zinc-blende GaP (F-43m) / DFT (PBEsol) / ν$_{VRH}$ 0.242 / empirically predicted hardness H$_V$ 7.956 GPa / polycrystalline P-wave velocity 6.104 km s⁻¹ / shear sound speed (polycrystalline) 3.561 km s⁻¹ / Θ$_D$ (elastic) 432.4 K [observed: Poisson's ratio = 0.31 (single crystal), Knoop hardness = 950 kgf/mm² (25 g load, orientation-dependent), longitudinal speed of sound = 6.32 km/s (298 K), transverse speed of sound = 3.75 km/s, Debye temperature = 468 K (zincblende)]
B2 IrAl (Pm-3m) / DFT (PBE) / ν$_{VRH}$ 0.328 / polycrystalline P-wave velocity 5.135 km s⁻¹ / shear sound speed (polycrystalline) 2.600 km s⁻¹ / Θ$_D$ (elastic) 362.5 K
rock salt strontium oxide (Fm$\bar{3}$m), at 12 GPa / DFT (PBE) / ν$_{VRH}$ 0.283 / polycrystalline P-wave velocity 6.441 km s⁻¹ / shear sound speed (polycrystalline) 3.541 km s⁻¹ / Θ$_D$ (elastic) 469.3 K [observed: SrO (Fm-3m) at ambient pressure: longitudinal speed of sound = 5.761 km/s (240 K, Hill average of single-crystal elastic constants); SrO (cubic, Fm-3m) at ambient pressure: Poisson's ratio = 0.21 (293 K, polycrystal average from single-crystal data); SrO (rock salt, Fm-3m) at ambient pressure: transverse speed of sound = 3.43 km/s (polycrystal), Debye temperature = 437.8 K (298 K, from elastic constants, Hill average of single-crystal elastic constants, ultrasonic pulse)]
NbFeSb (F-43m) / DFT (PBEsol) / ν$_{VRH}$ 0.295 / polycrystalline P-wave velocity 5.841 km s⁻¹ / shear sound speed (polycrystalline) 3.148 km s⁻¹ / Θ$_D$ (elastic) 406.7 K [observed: Debye temperature = 375 K (polycrystal, calorimetric, C/T vs T² fit below 11 K)]
rock salt sodium bromide (Fm$\bar{3}$m) / DFT (PBEsol) / ν$_{VRH}$ 0.263 / polycrystalline P-wave velocity 3.403 km s⁻¹ / shear sound speed (polycrystalline) 1.929 km s⁻¹ / Θ$_D$ (elastic) 215.4 K [observed: Poisson's ratio = 0.264 (isotropic average of measured elastic constants), longitudinal speed of sound = 3.33 km/s (rock salt, 300 K, Hill average of single-crystal elastic constants, ultrasonic pulse), transverse speed of sound = 1.885 km/s (298 K), Debye temperature = 225 K (rocksalt, calorimetric, low-temperature limit)]
MoVN$_2$ (Imm2) / DFT (PBEsol) / ν$_{VRH}$ 0.230 / polycrystalline P-wave velocity 9.380 km s⁻¹ / shear sound speed (polycrystalline) 5.557 km s⁻¹ / Θ$_D$ (elastic) 876.3 K
zinc blende boron arsenide, at 5 GPa / DFT (PBEsol) / ν$_{VRH}$ 0.169 / polycrystalline P-wave velocity 7.909 km s⁻¹ / shear sound speed (polycrystalline) 4.992 km s⁻¹ / Θ$_D$ (elastic) 693.5 K [observed: BAs (cubic, F-43m) at ambient pressure: Poisson's ratio = 0.22; BAs (zincblende, F-43m) at ambient pressure: Debye temperature = 800 K]
rock salt strontium sulfide (Fm$\bar{3}$m), +3.6% biaxial strain in the (001) plane / DFT (PBEsol) / ν$_{VRH}$ 0.199 / polycrystalline P-wave velocity 4.778 km s⁻¹ / shear sound speed (polycrystalline) 2.928 km s⁻¹ / Θ$_D$ (elastic) 316.1 K
boron nitride (F$\bar{4}$3m), -1% biaxial strain in the (111) plane / DFT (PBEsol) / ν$_{VRH}$ 0.133 / polycrystalline P-wave velocity 16.27 km s⁻¹ / shear sound speed (polycrystalline) 10.59 km s⁻¹ / Θ$_D$ (elastic) 1928 K [observed: unstrained BN (cubic, F-43m): Poisson's ratio = 0.12; unstrained BN (zinc blende, F-43m): longitudinal speed of sound = 16000 m/s (orientational average, inelastic X-ray scattering), transverse speed of sound = 11200 m/s (orientational average, inelastic X-ray scattering); unstrained BN (zincblende, F-43m): Debye temperature = 1700 K]
rock-salt YSb (Fm-3m) / DFT (PBEsol) / ν$_{VRH}$ 0.261 / polycrystalline P-wave velocity 4.335 km s⁻¹ / shear sound speed (polycrystalline) 2.466 km s⁻¹ / Θ$_D$ (elastic) 266.7 K
antiperovskite InLa$_3$N (Pm$\bar{3}$m) / r2SCAN meta-GGA / ν$_{VRH}$ 0.232 / polycrystalline P-wave velocity 4.410 km s⁻¹ / shear sound speed (polycrystalline) 2.604 km s⁻¹ / Θ$_D$ (elastic) 285.8 K
cubic aluminum phosphide / DFT-LDA / ν$_{VRH}$ 0.276 / polycrystalline P-wave velocity 7.991 km s⁻¹ / shear sound speed (polycrystalline) 4.447 km s⁻¹ / Θ$_D$ (elastic) 542.8 K [observed: Debye temperature = 687 K (300 K)]